When Cs8Lu3Al5O16 (P21) is calculated with r²SCAN, the average volume per atom is 18.9 Å³ per atom. We ran r2SCAN+rVV10 on orthorhombic ILi (Cmcm, no. 63) and found that its average volume per atom is 29.7 Å³ per atom. In experiments on ILi (Fm-3m), the volume is 27.00 Å³/atom (diffraction).